Calculated properties

compound	symmetry	case	method	remark	result	experiment
SnSe	-	sheet, +4.8% biaxial strain in its plane	HSE06@PBE	-	E_vac − E_VBM 5.21 eV	-
Cu2Mn2AsSb	P4mm, #99	[001] axis strained uniaxially by +1.2%	MACE-MPA-0 (machine-learned potential)	not the ground state	elastic strain energy 0.532 meV atom⁻¹; tension-positive uniaxial stress 0.890 GPa	-
body-centered cubic nickel	-	-	DFT-PBE	-	V/N 11.0 Å³/atom	Ni (Fm-3m): volume 10.94 Å³/atom (diffraction)
lead(II) iodide	-	ultrathin sheet	DFT (r2SCAN)	without LO-TO splitting	highest-frequency Γ mode without LO–TO splitting 124 cm⁻¹	-
TiPdZn2	P4/mmm, #123	+0.8% (100) biaxial strain	MACE-MPA-0 (machine-learned potential)	-	elastic strain energy 0.275 meV atom⁻¹; avg. in-plane stress (+ = tension) 0.386 GPa	-
MnCl2	Fm-3m	-	DFT (LDA)	not the ground state	maximum spin magnetic moment on a single atom 4.528 μ_B; relative energy vs. the R-3m polymorph 253.0 meV atom⁻¹	-
Ta3W4Ag	Pm, #6	-	EAM (force field)	-	V/N 17.0 Å³/atom	-
Fe4Ni	Fmmm, #69	-	MACE-MPA-0 (machine-learned potential)	-	lowest zone-centre optic mode frequency (negative when imaginary) 61.71 cm⁻¹	-